First-principles data

Task: estimate the rev-vdW-DF2 result for Rh3Pt in Cmmm.
Answer: cell volume per atom 14.4 Å3/atom

Q: What does r2SCAN+D3(BJ) give for AuGaSe2 in I-42m?
A: The cell volume per atom is 25.9 Å3/atom.

Q: What does PET-OMAD-S (machine-learned potential) give for TaNbAsP in Pmm2?
A: The cell volume per atom is 16.3 Å3/atom.

Task: estimate the MACE-MPA-0 (machine-learned potential) result for Cs3Tl2InO6 in C2/m.
Answer: cell volume per atom 18.6 Å3/atom

Task: estimate the r²SCAN result for In4Ga3P3As4 in R3m (-3% uniaxial strain along [0001]).
Answer: cell volume per atom 24.5 Å3/atom

When LiGaO2 (Pna21) is measured, the volume is 10.75 Å³/atom (diffraction).
Task: estimate the LDA result for lithium gallate in I41/amd.
Answer: cell volume per atom 8.6 Å3/atom

Q: What does r²SCAN give for MgCd6Se5Te2 in R3m?
A: The cell volume per atom is 30.3 Å3/atom.

Q: What does GGA-PBEsol give for Sc2SiGeO7 in Cm?
A: The cell volume per atom is 11.9 Å3/atom.

In experiments on FeB2 (P6/mmm), the volume is 8.12 Å³/atom (diffraction).
Q: What does GGA-PBEsol give for iron diboride in Pmmn?
A: The cell volume per atom is 7.5 Å3/atom.

Task: estimate the MS0 result for VTaMoRu in P4mm.
Answer: cell volume per atom 14.9 Å3/atom

Task: estimate the PET-OMat-S (machine-learned potential) result for Pt5CdP in P4/mmm.
Answer: cell volume per atom 16.1 Å3/atom

Task: estimate the Stillinger-Weber (force field) result for Cd2SeS in P3m1 (4 + 4 superlattice).
Answer: cell volume per atom 26.2 Å3/atom

Task: estimate the GGA-PBEsol result for Y2ScRh3Ni3In3 in Imm2 (-0.5% biaxial strain in the (010) plane).
Answer: cell volume per atom 16.6 Å3/atom

Task: estimate the rVV10 result for YHSe2 in Pmn21.
Answer: cell volume per atom 24.5 Å3/atom

Q: What does GGA-PBEsol give for CuZn2Al in Pmmn?
A: The cell volume per atom is 13.7 Å3/atom.

Task: estimate the GGA-PBEsol result for Si2CGe in I-42d (-0.75% biaxial strain in the (001) plane).
Answer: cell volume per atom 14.7 Å3/atom

When unstrained NbAs (I41md) is measured, the volume is 17.39 Å³/atom (diffraction).
Task: estimate the r²SCAN result for niobium arsenide in I41md (-2.4% biaxial strain in the (100) plane).
Answer: cell volume per atom 17.2 Å3/atom

Task: estimate the MACE-MPA-0 (machine-learned potential) result for LiGaCl4 in I-4.
Answer: cell volume per atom 30.4 Å3/atom

Q: What does SCAN+rVV10 give for NbMoS3Se in P3m1?
A: The cell volume per atom is 19.3 Å3/atom.

Task: estimate the r²SCAN result for HgZn3SeTeS2 in Pmm2.
Answer: cell volume per atom 23.8 Å3/atom

In the lab, unstrained Y2O3 (Ia-3) shows a volume of 15.07 Å³/atom (298 K, diffraction).
Task: estimate the SevenNet-0+D3(BJ) (machine-learned potential) result for monoclinic yttrium oxide (+0.75% uniaxial strain along [100]).
Answer: cell volume per atom 13.9 Å3/atom

Q: What does MACE-MPA-0 (machine-learned potential) give for LaCoNiAs2 in I-4m2?
A: The cell volume per atom is 17.3 Å3/atom.

Task: estimate the HISS result for CdPb3Se3Te in R3m.
Answer: cell volume per atom 32.4 Å3/atom

Task: estimate the HSE06 result for LaCu2InO4 in P-3m1.
Answer: cell volume per atom 16.0 Å3/atom

Task: estimate the LDA+U result for RbLiHgF6 in P312.
Answer: cell volume per atom 15.9 Å3/atom

Task: estimate the GGA-PBEsol result for LaO2 in Amm2.
Answer: cell volume per atom 15.1 Å3/atom

Q: What does HSE06 give for Sr2Au3Ge in R-3m?
A: The cell volume per atom is 23.0 Å3/atom.

Experiment gives BaSe (Fm-3m) a volume of 35.94 Å³/atom (diffraction).
Task: estimate the optB88-vdW result for NaCl-type barium selenide.
Answer: cell volume per atom 36.6 Å3/atom

Q: What does SevenNet-0 (machine-learned potential) give for Ta7Cr in Cmmm?
A: The cell volume per atom is 17.6 Å3/atom.

Q: What does r²SCAN give for NaPSe2 in R-3m?
A: The cell volume per atom is 21.5 Å3/atom.

Q: What does HSE06 give for BaNiZnCl6 in P312?
A: The cell volume per atom is 26.3 Å3/atom.

Task: estimate the r2SCAN+D3(BJ)-ATM result for YHf2N3 in P-3m1 (-1% uniaxial strain along [0001]).
Answer: cell volume per atom 12.3 Å3/atom